formula, symmetry, case, measured, method, remark, result
zirconium niobium oxide (Zr3Nb2O10), #12, uniaxial strain ∥ [100]: -0.8%, -, MACE-MPA-0 (machine-learned potential), -, volume per atom 11 Å³ per atom
B4N3As, #156, -, -, LDA, doubtful: it includes the strain energy of another functional's geometry, ΔEf -0.6 eV per atom
In2MoO6, P42/mnm, on the lattice of Ga2MoO6, -, HSE, -, calculated band gap Eg 2.8 eV
GeSi2, #164, +2% (0001) biaxial strain, -, GGA-PBEsol, -, volume per atom 22 Å³ per atom
B1 SrO, -, -, volume = 17.18 Å³/atom (diffraction), LAK, -, volume per atom 18 Å³ per atom
Ge2Bi2Te5, Cm, -, -, GGA-PBEsol, doubtful: the gap is so narrow that the bands may be crossed or inverted, calculated band gap Eg 0.1 eV
SrCa intermetallic, #123, -, -, GGA-PBE, -, density of electronic states g(E) within roughly 0.2 eV on either side of the Fermi level 1.237 states/eV per atom; ⟨vF⟩ 2.796 10⁵ m/s
hafnium titanium silicide (HfTi3Si4), #6, +3% (001) biaxial strain, -, r²SCAN, -, a-axis length 5.211 angstrom; lattice parameter b 3.777 angstrom; length of lattice vector c 6.456 angstrom; theoretical density 5.677 g/cm³; avg. NN distance rNN 2.543 angstrom; shortest Ti–neighbor distance in the first coordination shell 2.591 angstrom
GeSi4C4Sn, #156, -0.75% (0001) biaxial strain, -, rev-vdW-DF2, -, volume per atom 13 Å³ per atom
iridium nickel silicide (IrNi3Si4), #9, "+1.6% strain along [001], no Poisson relaxation", -, r²SCAN, -, avg. NN distance rNN 2.311 angstrom; shortest Ir–neighbor distance in the first coordination shell 2.351 angstrom; d_max from Ir to its first coordination shell 2.468 angstrom
wurtzite GaAs, #186, -, GaAs (F-43m): volume = 22.59 Å³/atom (diffraction), SCAN, -, volume per atom 23 Å³ per atom
osbornite (TiN), -, uniaxial strain ∥ [001]: +1.5%, -, MEAM (force field), -, "strain energy per atom 3.881 meV per atom; σ (uniaxial, tension positive) 8.526 GPa"
strontium lead titanium oxide (SrPbTi2O6), #225, -, -, PW91, -, bulk modulus B 184 GPa
indium gallium aluminum nitride (In2GaAl3N6), #156, -, -, PET-MAD-S 1.6 (machine-learned potential), -, volume per atom 12 Å³ per atom
hafnium cobalt palladium silicide (HfCo2PdSi4), #6, -0.75% (010) biaxial strain, -, PW91, -, density of electronic states g(E) within roughly 0.2 eV on either side of the Fermi level 0.463 states/eV per atom
LaSc intermetallic, #123, "ε_biax = +2% in the (001) plane, all other strains zero", -, GGA-PBEsol, -, density of electronic states g(E) within roughly 0.2 eV on either side of the Fermi level 1.161 states/eV per atom; ⟨vF⟩ 3.750 10⁵ m/s
Zr4Al2CN, #149, -, -, GGA-PBE, doubtful: it includes the strain energy of another functional's geometry, energy relative to the ordered P-3m1 structure -17.42 meV per atom
Pb7S4Se3, R-3m, -, -, PET-OMat-S (machine-learned potential), -, bulk modulus B 48 GPa
yttrium scandium indium nitride (Y2ScInN4), #8, +2% (001) biaxial strain, -, PBE0+D3(BJ)-ATM, -, calculated lowest direct bandgap 3.008 eV
1T-TiSe2, #164, -, -, rev-vdW-DF2, without LO-TO splitting, top zone-centre optical mode 299 cm^-1
B2NP, #187, external pressure of 1 GPa, -, GLLB-SC, -, harmonic average of the effective mass of holes over crystal directions 0.100 m₀
CoNiCuSn intermetallic, #11, uniaxial strain ∥ [001]: -0.75%, -, vdW-DF-cx, -, net magnetization 0.3 Bohr magnetons per atom
gamma-CuTi-type TiAg, -, -0.75% (001) biaxial strain, unstrained TiAg (P4/mmm): volume = 17.17 Å³/atom (diffraction), GGA-PBE, -, volume per atom 17 Å³ per atom
PbSn4S5, I4/mmm, -, -, GGA-PBEsol, -, bulk modulus B 61 GPa
MgCd2ZnO4, P3m1, -, -, GGA-PBEsol, -, ΔEf -1.5 eV per atom
pseudocubic CdIn2Se4, -, +0.5% (001) biaxial strain, -, r²SCAN, -, "strain energy per atom 0.214 meV per atom; average in-plane normal stress (+ tensile, − compressive) 0.267 GPa"
Hf2Ti3B2C3, #8, +1% (010) biaxial strain, -, GGA-PBE, -, d_max from C to its first coordination shell 2.359 angstrom; strain perpendicular to the (010) plane -0.423 %
Mo2S3Se, -, sheet, -, LDA, -, avg. NN distance rNN 2.399 angstrom; height difference Δz between the highest and lowest atoms 3.263 angstrom; a-axis length 3.154 angstrom; lattice parameter b 5.457 angstrom; average nearest-neighbor distance at the 6-coordinate Mo site 2.412 angstrom
WMoGeSi3, #8, uniaxial strain ∥ [100]: +1.5%, -, PET-OMat-S (machine-learned potential), -, volume per atom 14 Å³ per atom
tungsten molybdenum telluride (WMoTe4), -, 2D sheet, -, HSE, -, calculated band gap Eg 1.5 eV
AuCuSn2 intermetallic, #44, -, -, LDA, -, ΔEf -0.1 eV per atom
Pb3Si2C3, #6, -, -, GGA-PBEsol, -, ΔEf 0.8 eV per atom